{"formula": "InAgBr2", "sg": "R3m", "case": "at 2 GPa", "xc": "DFT (PBEsol)", "average volume per atom [Å³/atom]": 30.0}
{"formula": "ZrSiC2", "sg": "P63mc", "xc": "hybrid DFT (HSE06)", "calculated bandgap energy [eV]": 1.22}
{"formula": "NiLiMnFe", "sg": "Pmmm", "xc": "DFT (PBE)", "magnetic moment [μ_B/atom]": 1.75}
{"formula": "delafossite CuInO2", "sg": "R-3m", "case": "-3% uniaxial strain along [0001]", "xc": "DFT (PBE)", "average volume per atom [Å³/atom]": 14.2, "expt.": "unstrained CuInO2 (R-3m): volume = 13.60 Å³/atom (diffraction)"}
{"formula": "copper aluminum ditelluride", "sg": "P3m1", "case": "4 GPa", "xc": "DFT (LDA)", "lowest Γ-point phonon frequency excluding acoustic modes (imaginary reported as negative) [1/cm]": 18.43}
{"formula": "α-GeTe", "sg": "R3m", "xc": "DFT (PBEsol)", "second-order elastic constant C33 [GPa]": 55.92, "second-order elastic constant C44 [GPa]": 41.05, "Poisson's ratio (Hill)": 0.197, "polycrystalline longitudinal sound velocity [km/s]": 3.721, "polycrystalline transverse sound velocity [km/s]": 2.287, "elastic-constant Debye temperature TD [K]": 253.1, "expt.": "Poisson's ratio = 0.25 (rhombohedral, ceramic, 300 K, derived from ultrasonic sound velocities), longitudinal speed of sound = 3.3 km/s (polycrystal, resonant ultrasound spectroscopy), transverse speed of sound = 1.8 km/s (polycrystal, resonant ultrasound spectroscopy), Debye temperature = 166 K (calorimetric, low-temperature limit)"}
{"formula": "cesium hexafluorostannate", "sg": "Fm-3m", "xc": "DFT (PBEsol)", "remark": "without LO-TO splitting", "maximum zone-center phonon frequency (no LO-TO splitting) [1/cm]": 539}
{"formula": "Ta2PtNiSi4", "sg": "Pm", "xc": "DFT (PBE)", "average DOS within approximately ±0.2 eV of the Fermi level [states/eV per atom]": 0.502}
{"formula": "ReHfS2Se2", "sg": "P-6m2", "case": "under biaxial strain of +2.4% in the (0001) plane", "xc": "DFT (PBE)", "average DOS within approximately ±0.2 eV of the Fermi level [states/eV per atom]": 0.365}
{"formula": "WTeO3Se3", "sg": "Cmm2", "xc": "DFT (LDA)", "first-shell W bond distance (max.) [Å]": 1.832}
{"formula": "Ga8Se7S", "sg": "Cm", "xc": "PBE+D3(BJ)", "formation energy per atom [eV/atom]": -0.58}
{"formula": "vanadium dioxide", "sg": "I4/m", "xc": "DFT (PBE)", "magnetic moment [μ_B/atom]": 0.33}
{"formula": "BiAuAsCl", "sg": "R3m", "xc": "SevenNet-0+D3(BJ) (machine-learned potential)", "formation energy per atom [eV/atom]": -0.02}
{"formula": "GaAl3O6", "sg": "R-3", "case": "under biaxial strain of +2% in the (0001) plane", "xc": "PET-MAD-S 1.6 (machine-learned potential)", "average volume per atom [Å³/atom]": 9.1}
{"formula": "Ti3Si", "sg": "P42/n", "xc": "DFT (r2SCAN)", "average volume per atom [Å³/atom]": 16.2}
{"formula": "FeBaO3", "sg": "Pm-3m", "case": "shear strain of +2.25% between the [001] and [110] directions", "xc": "DFT (LDA)", "calculated bandgap energy [eV]": 0.00}
{"formula": "Au2Na2SeTe", "sg": "P4mm", "xc": "PET-OMat-S (machine-learned potential)", "remark": "without LO-TO splitting", "maximum zone-center phonon frequency (no LO-TO splitting) [1/cm]": 156}
{"formula": "ScGaO3", "sg": "Cm", "xc": "DFT (PBE)", "density [g/cm3]": 4.635, "mean nearest-neighbor separation [Å]": 1.965, "lattice parameter a [Å]": 12.01, "b [Å]": 3.133, "lattice parameter c [Å]": 6.466, "angle between the a and c axes of the conventional cell [degrees]": 106.6}
{"formula": "AgTlSTe", "sg": "P1", "xc": "DFT (LDA)", "remark": "doubtful: it includes the strain energy of another functional's geometry", "formation energy per atom [eV/atom]": -0.07}
{"formula": "MoWTe4", "sg": "Cm", "case": "3 GPa", "xc": "PBE+D3(BJ)", "remark": "doubtful", "static εr": 20.3}
{"formula": "InGaNAs", "sg": "P3m1", "xc": "PET-MAD-S 1.6 (machine-learned potential)", "formation energy per atom [eV/atom]": 0.10}
{"formula": "MnTiCa2O6", "sg": "P4/mmm", "xc": "SevenNet-l3i5 (machine-learned potential)", "remark": "not the ground state", "average volume per atom [Å³/atom]": 11.4}
{"formula": "Al3B5N8", "sg": "Pmm2", "xc": "rev-vdW-DF2", "electron effective mass [m₀]": 0.67}
{"formula": "Ir2CoRuSi8", "sg": "P2/m", "xc": "DFT (LDA)", "average volume per atom [Å³/atom]": 14.2}